Compound, Symmetry, Case, expt., Functional, Remark, Result
chlorine azide, Cmc21, at 4 gigapascals, -, HSE06+D3, -, cell length a 5.316 Å; lattice parameter b 11.21 Å; lattice parameter c 3.855 Å; ρ_calc 2.239 g cm⁻³; ⟨dNN⟩ 1.301 Å; minimum distance from Cl to its nearest neighbors 1.713 Å
lutetium orthotantalate, P2/c, uniaxial strain ε = +1.6% along [010], -, TASK, -, calculated minimum vertical band gap 5.629 eV
InGaBAlP4, Pm, -, -, DFT-HSE06, without LO-TO splitting, maximum zone-center phonon frequency (no LO-TO splitting) 639 cm^-1
Li3TaS4, P-43m, -, -, SOGGA, without LO-TO splitting, maximum zone-center phonon frequency (no LO-TO splitting) 460 cm^-1
CaRh3GaGe, P-6m2, -, -, N12, -, DOS near EF (about ±0.2 eV) 0.477 states/eV per atom
molybdenum mononitride, P-62m, -, -, DFT-r2SCAN, -, DOS near EF (about ±0.2 eV) 0.802 states/eV per atom; direction-averaged ωp 4.175 eV; free-carrier plasma energy in the ab plane 4.116 eV; c-axis Drude plasma frequency 4.290 eV; ρ0λ averaged over transport directions 9.706 10⁻¹⁶ Ω m²; product of resistivity and electron mean free path in the ab plane 10.99 10⁻¹⁶ Ω m²
Li3Zn, P4/mmm, -, -, DFT-PBEsol, -, DOS near EF (about ±0.2 eV) 0.429 states/eV per atom; direction-averaged ωp 6.763 eV; free-carrier plasma energy in the ab plane 7.059 eV; c-axis Drude plasma frequency 6.130 eV; ρ0λ averaged over transport directions 9.547 10⁻¹⁶ Ω m²; product of resistivity and electron mean free path in the ab plane 8.959 10⁻¹⁶ Ω m²
GaAl6Sb4As3, R3m, -, -, SCAN, doubtful: it includes the strain energy of another functional's geometry, ΔEf -0.33 eV per atom
wurtzite aluminium antimonide, P63mc, biaxially strained by -2.25% in the (0001) plane, "unstrained AlSb (sphalerite, F-43m): band gap 1.6 eV (298 K)", DD-PBE0, -, calculated energy band gap 1.34 eV
MgPtPdSi, Pmmm, with the lattice vectors of MgPtPdGe, -, DFT-r2SCAN, -, DOS near EF (about ±0.2 eV) 0.426 states/eV per atom; Fermi velocity averaged over the Fermi surface 6.818 10⁵ m/s; direction-averaged ωp 6.781 eV; ρ0λ averaged over transport directions 9.494 10⁻¹⁶ Ω m²
ScHfCu2, I4/mmm, -, -, HISS+SOC, -, calculated energy band gap 0.00 eV
CrWPt8Pd2, Fmmm, -, -, DFT-HSE06, -, magnetic moment per atom 0.09 μB per atom
Ga3AlAsSb3, Cm, -, -, MACE-MPA-0 (machine-learned potential), -, ΔEf -0.20 eV per atom
B6AlP5As2, R3m, -, -, DFT-r2SCAN, -, DOS near EF (about ±0.4 eV) 0.118 states/eV per atom
Na3In2GaO6, P-31m, "uniaxially strained by +2% along [0001], zero transverse strain", -, DD-PBE0, -, calculated energy band gap 4.70 eV
Zn7Rh, Fm-3m, -, -, DFT-HSE06, doubtful, DOS near EF (about ±0.2 eV) 0.294 states/eV per atom
ZrCoNiZn, F-43m, -, -, DFT-HSE06, -, calculated energy band gap 0.00 eV
GeSi3, P2/m, -, -, GFN1-xTB (tight binding), -, V/N 22.5 Å³/atom
ScAlCO, R-3m, -, -, DFT (LDA), doubtful: it includes the strain energy of another functional's geometry, ΔEf -1.91 eV per atom
vacancy-ordered double perovskite rubidium chloroplatinate, Fm-3m, -, volume 26.81 Å³/atom (diffraction), TPSS, -, V/N 30.5 Å³/atom
In3Ga2Al2Sb7, R3m, -, -, DFT-PBEsol, -, lowest zone-center optical phonon frequency (negative if imaginary) 22.44 cm^-1
KAgC2, P4/mmm, biaxially strained by -1.5% in the (110) plane, unstrained KAgC2 (P4/mmm): highest zone-centre phonon 1963 cm⁻¹ (Raman), DFT-r2SCAN, without LO-TO splitting, maximum zone-center phonon frequency (no LO-TO splitting) 2057 cm^-1
HfAuCu4, F-43m, biaxially strained by -1% in the (001) plane, -, DFT-HSE06, -, calculated energy band gap 0.00 eV
Sn3Se4Te2, P3m1, -, -, rVV10, -, V/N 28.8 Å³/atom